DFT results

Q: What does TPSS give for monoclinic Pd₂TaHfSi₄ in Pm?
A: The density of states N(E) averaged over approximately EF ± 0.2 eV is 0.314 states/eV per atom.

Q: What does revPBE+D3 give for trigonal sulfur (S) in P3₁21 (+2.25% biaxial strain in (0001), no Poisson relaxation)?
A: The strain-induced change in total energy is 1.802 meV atom⁻¹ and the average of the two in-plane principal stresses (tension taken as positive) is 0.462 GPa.

Q: What does PBEsol give for monoclinic NiMnO₂ in C2/m (lattice fixed to that of FeNiO₂)?
A: The calculated VBM–CBM gap is 0.24 eV.

Q: What does PBEsol give for hexagonal Cu₃Co₃NbTa in P-6m2 (ε_biax = -1.2% in the (11-20) plane)?
A: The atomic volume is 12.1 Å³/atom.

Q: What does r2SCAN+D3(BJ) give for trigonal selenium (Se) in P3₁21 (ε_biax = -1.5% in the (0001) plane) (remark: doubtful: it relaxed to a cell whose proportions differ from the given one's by over 8%)?
A: The calculated Eg^dir is 1.127 eV.
When unstrained Se (P3221) is measured, the smallest direct gap is 1.95 eV (at an unstated temperature).

Task: estimate the LDA result for Pb4GeSn3 in P2 (remark: without LO-TO splitting).
Answer: top zone-centre optical mode 194 cm-1

Q: What does PET-OMAD-S (machine-learned potential) give for monoclinic InYSc₄N₆ in Pm?
A: The atomic volume is 11.9 Å³/atom.

Q: What does PBEsol give for monoclinic ordered Sn₀.₅Si₀.₅O₂ in P2₁ (ε_biax = -0.5% in the (010) plane)?
A: The harmonic average of the effective mass of holes over crystal directions is 4.687 m_e, the strain-induced change in total energy is 0.279 meV atom⁻¹ and the average of the two in-plane principal stresses (tension taken as positive) is -0.234 GPa.